Q: What does r2SCAN meta-GGA give for FeCd2Ag (space group P4/mmm, tetragonal) (+3% biaxial strain in the (001) plane, other dimensions held)?
A: The DOS within ~0.2 eV of E_F is 0.492 states/eV per atom, the mean carrier speed at the Fermi energy is 6.183 10⁵ m/s, the DOS spin polarization near E_F is -41.18 %, the maximum site-projected spin moment is 3.116 μ_B, the strain energy per atom is 16.66 meV per atom and the mean biaxial stress (tension positive) is 5.019 GPa.

Task: estimate the r2SCAN meta-GGA result for Ga5As2Sb3 (space group Imm2, orthorhombic) (remark: without LO-TO splitting).
Answer: ω_max(Γ) 254 cm-1

Q: What does GGA-PBEsol give for Ti2ZnN (space group P63/mmc) (+2.4% uniaxial strain along [1-100], other dimensions held)?
A: The lowest zone-centre optic mode frequency (negative when imaginary) is 81.27 cm-1.

Q: What does HSE06 hybrid DFT give for K2NaLuF6 (space group I4/m, tetragonal)?
A: The theoretical energy band gap is 8.46 eV.

Task: estimate the HSE06 hybrid DFT result for AuCu2PSe4 (space group I-42m, tetragonal) (on the lattice of AgCu2PSe4).
Answer: theoretical smallest valence-to-conduction band gap at the same k-point 0.810 eV

Q: What does HSE06 hybrid DFT give for BaAu2SiSe4 (space group I222)?
A: The formation enthalpy is -0.86 eV per atom.

Q: What does PET-OMat-S (machine-learned potential) give for RbCsAg2Au2P2 (space group C2)?
A: The bulk modulus B_0 is 28 GPa.

Q: What does r2SCAN meta-GGA give for TiCoAg (space group I4mm, tetragonal)?
A: The DOS within ~0.2 eV of E_F is 0.529 states/eV per atom and the mean carrier speed at the Fermi energy is 2.587 10⁵ m/s.

Q: What does AM05 give for Ba2ScSbO6 (space group Fm-3m) (+0.75% biaxial strain in the (001) plane)?
A: The theoretical smallest valence-to-conduction band gap at the same k-point is 3.463 eV.
In experiments on unstrained Ba2ScSbO6 (Fm-3m), the band gap is 4.2 eV (powder, diffuse reflectance).

Q: What does HSEsol give for Hf2CTe (space group R-3m, rhombohedral)?
A: The DOS within ~0.2 eV of E_F is 0.280 states/eV per atom and the mean carrier speed at the Fermi energy is 3.920 10⁵ m/s.

Q: What does HSE06 hybrid DFT give for BaBi2B2O7 (space group R32, rhombohedral)?
A: The theoretical energy band gap is 3.54 eV.

Q: What does r2SCAN meta-GGA give for BaSrInAsO6 (space group F-43m, cubic) (remark: doubtful)?
A: The hole effective mass (harmonic mean over directions) is 1.132 m₀.

Q: What does GGA-PBEsol give for HfNbW2C4 (space group Pmm2)?
A: The DOS within ~0.2 eV of E_F is 0.381 states/eV per atom, the Voigt–Reuss–Hill shear modulus is 201.1 GPa, the Hill-averaged Young's modulus is 502.7 GPa, the polycrystalline Poisson's ratio ν (Hill average) is 0.250, the longitudinal wave velocity of the polycrystalline aggregate is 6.768 km s⁻¹ and the polycrystalline transverse sound velocity is 3.908 km s⁻¹.

Q: What does HSE06 hybrid DFT give for Ba2Al3InSe4Te4 (space group Pm, monoclinic) (remark: doubtful: it includes the strain energy of another functional's geometry)?
A: The mixing enthalpy with respect to Cccm BaAl2Se2Te2 and Cccm BaIn2Se2Te2 is 5.347 meV per atom.

Q: What does GGA-PBEsol give for AlGeSb (space group R-3m, rhombohedral)?
A: The C33 is 111.9 GPa, the C44 is 23.35 GPa, the polycrystalline Poisson's ratio ν (Hill average) is 0.288, the estimated Vickers hardness (empirical correlation) is 4.017 GPa, the longitudinal wave velocity of the polycrystalline aggregate is 4.474 km s⁻¹ and the polycrystalline transverse sound velocity is 2.441 km s⁻¹.

Q: What does PBEsol+DMFT give for TiSi2C3 (space group Pmm2, orthorhombic) (on the lattice of ZrSi2C3)?
A: The largest lasting magnetic moment of any d shell in the paramagnetic regime is 0.000 μ_B and the max. instantaneous d moment is 1.427 μ_B.

Q: What does GGA-PBEsol give for SrCa2S3 (space group P-3m1, trigonal)?
A: The Debye temperature Θ_D from the average sound velocity is 407.9 K.

Task: estimate the GGA-PBEsol result for BiInO3 (space group R-3, rhombohedral).
Answer: formation enthalpy -1.39 eV per atom

Task: estimate the MACE-MPA-0 (machine-learned potential) result for MnGaGe (space group P4/nmm) (-0.8% uniaxial strain along [100]).
Answer: strain energy per atom 0.368 meV per atom and uniaxial stress (tension positive) -0.986 GPa

Q: What does rigid-ion Morse (force field) give for Zn6TiO8 (space group Fm-3m, cubic)?
A: The longitudinal wave velocity of the polycrystalline aggregate is 6.548 km s⁻¹, the polycrystalline transverse sound velocity is 3.740 km s⁻¹ and the Debye temperature Θ_D from the average sound velocity is 576.4 K.

Q: What does r2SCAN meta-GGA give for CaLa2Hg3 (space group P4/mmm, tetragonal)?
A: The unit cell dimension a is 3.847 Å, the cell length c is 11.65 Å, the calculated density is 8.858 g/cc and the ⟨d_NN⟩ is 3.334 Å.

Q: What does HSE06+D3 give for GeIBr2 (space group C2/m) (at 4 GPa)?
A: The d_max from I to its first coordination shell is 2.463 Å and the relative volume change is -27.23 %.

Task: estimate the HISS result for CrCu3Se4 (space group P-43m, cubic).
Answer: theoretical energy band gap 0.00 eV

Task: estimate the PET-MAD-S 1.6 (machine-learned potential) result for LaLuS2F2 (space group C2/m).
Answer: Debye temperature Θ_D from the average sound velocity 304.8 K

Q: What does GGA-PBEsol give for InAlBSb3 (space group Cm)?
A: The formation enthalpy is 0.18 eV per atom.

Q: What does GGA-PBEsol give for Ga2S2Te (space group Cc, monoclinic) (+3% uniaxial strain along [100])?
A: The strain energy per atom is 3.276 meV per atom and the uniaxial stress (tension positive) is 1.313 GPa.

Task: estimate the GGA-PBEsol result for SnZn4Se5 (space group Imm2, orthorhombic) (+0.5% biaxial strain in the (001) plane).
Answer: lowest zone-centre optic mode frequency (negative when imaginary) 18.71 cm-1

Task: estimate the r2SCAN meta-GGA result for NaAgYInI6 (space group R3, rhombohedral) (-1% biaxial strain in the (0001) plane).
Answer: volume per atom 39.6 A^3/atom

Task: estimate the r2SCAN meta-GGA result for Ca2In3Sn (space group Cm).
Answer: calculated density 5.432 g/cc, ⟨d_NN⟩ 3.063 Å, unit cell dimension a 11.70 Å, lattice parameter b 4.747 Å, cell length c 7.613 Å and ∠(a, c) of the conventional cell 128.2 °

Task: estimate the TM result for Pd2Tl3 (space group P-3m1, trigonal) (-1.6% biaxial strain in the (10-10) plane).
Answer: DOS within ~0.2 eV of E_F 0.290 states/eV per atom, strain energy per atom 4.627 meV per atom and mean biaxial stress (tension positive) -2.102 GPa

Q: What does HSE06 hybrid DFT give for Sr2TlInBr5Cl (space group P1)?
A: The theoretical energy band gap is 4.38 eV.

Task: estimate the GGA-PBEsol result for CsHTe3 (space group P21) (remark: without LO-TO splitting).
Answer: ω_max(Γ) 1405 cm-1